Computed values

HSE gives LiH (space group P63/mmc) a theoretical Eg^dir of 4.05 eV.
PBEsol, quasi-harmonic to first order predicts that Zr2CS MAX phase has an αL (directional mean, 300 K, PBEsol) of 6.3 10⁻⁶/K, a linear thermal expansivity α averaged from 300 K to 1000 K using the PBEsol functional of 7.3 10⁻⁶/K and a PBEsol Grüneisen parameter γ at 300 K of 1.48. As measured, it has a linear thermal expansion coefficient of 8.8 10⁻⁶/K (polycrystal, 298 to 2273 K).
r²SCAN predicts that Ni3Si5P (space group P3m1) has a volume per atom of 13.2 Å^3/atom.
HSE gives BaLa2Sn3O10 (space group P4/mmm) a net spin moment of 0.00 Bohr magnetons per atom.
r²SCAN predicts that LaC8 (space group P6/mmm) has a theoretical band gap of 0.00 eV.
r²SCAN predicts that ReOs3Si3P (space group R3) has an E_form of -0.32 eV per atom.
r²SCAN+rVV10 gives TlCNO (space group Ima2) a theoretical density of 5.98 g/cm^3, a decomposition energy (negative if stable) of 843 meV atom⁻¹ and a cohesion energy of 4.22 eV per atom.
r²SCAN predicts that PbBiO2I (space group Cmcm) has an electronic contribution to the dielectric constant from r2SCAN of 6.16.
r²SCAN+rVV10 predicts that ThPd2 (space group I4/mmm) has a volume per atom of 20.6 Å^3/atom.
PET-OMAD, quasi-harmonic to first order (on a structure that the potential relaxed and DFT didn't) predicts that ScAs (space group Fm-3m) has a direction-averaged linear CTE at 300 K (MLIP) of 12.2 10⁻⁶/K, a linear thermal expansivity α averaged over 300–1000 K with a machine-learned force field of 12.9 10⁻⁶/K, a mean Grüneisen constant at 300 K using a machine-learned force field of 1.59, a linear thermal expansion coefficient along the a axis at 300 K from a machine-learning potential of 12.2 10⁻⁶/K, a coefficient of thermal expansion in the b direction at 300 K calculated with a machine learning interatomic potential of 12.2 10⁻⁶/K and a thermal expansion coefficient along the c axis at 300 K from a machine-learned potential of 12.2 10⁻⁶/K.
r²SCAN gives NaScZr2N4 (space group R-3m) an E_form of -1.74 eV per atom.
r²SCAN gives LiN (space group P4/mbm) a highest zone-centre vibrational wavenumber excluding the longitudinal-optical (LO) shift of 1560 cm-1, a min. optical phonon freq. of 136 cm-1 and an RMS phonon frequency of 568 cm-1.